Calculations on rock salt strontium selenide (space group Fm-3m) (-1.2% biaxial strain in the (001) plane) with GGA-PBEsol yield a cell volume per atom of 29.1 Å³/atom. Experiment gives unstrained SrSe (Fm-3m) a volume of 30.23 Å³/atom (diffraction).

With GGA-PBEsol, we obtain for BaAl5 (space group P6/mmm) a cell volume per atom of 22.3 Å³/atom.

With SevenNet-0 (machine-learned potential), we obtain for LaFeCo2 (space group R-3m) a cell volume per atom of 17.7 Å³/atom.

With r²SCAN, we obtain for NbRu2Al (space group Fm-3m) a cell volume per atom of 14.6 Å³/atom. In experiments on it, the volume is 14.43 Å³/atom (diffraction).

Calculations on FeCoTe2 (space group P-3m1) with PET-OMat-S (machine-learned potential) yield a cell volume per atom of 17.3 Å³/atom.

Calculations on GaAl5 (space group P-3m1) with LDA yield a cell volume per atom of 16.0 Å³/atom.

Calculations on Ni4ZnAl3 (space group P4/mmm) with LDA yield a cell volume per atom of 11.3 Å³/atom.

With LDA, we obtain for ZrTaB4 (space group P6/mmm) (1 + 1 superlattice) a cell volume per atom of 9.3 Å³/atom.

Calculations on BeAg2TiSe4 (space group I-4) (at 3 GPa) with GGA-PBEsol yield a cell volume per atom of 21.6 Å³/atom.

With GGA-PBEsol, we obtain for MnAl5 (space group Amm2) a cell volume per atom of 14.1 Å³/atom.

With r²SCAN, we obtain for D022 VNi3 (-1.5% biaxial strain in the (001) plane) a cell volume per atom of 10.7 Å³/atom. As measured, unstrained VNi3 (I4/mmm) has a volume of 11.14 Å³/atom (diffraction).

Calculations on MoTi5N6 (space group P4/mmm) with r2SCAN+SOC yield a cell volume per atom of 9.6 Å³/atom.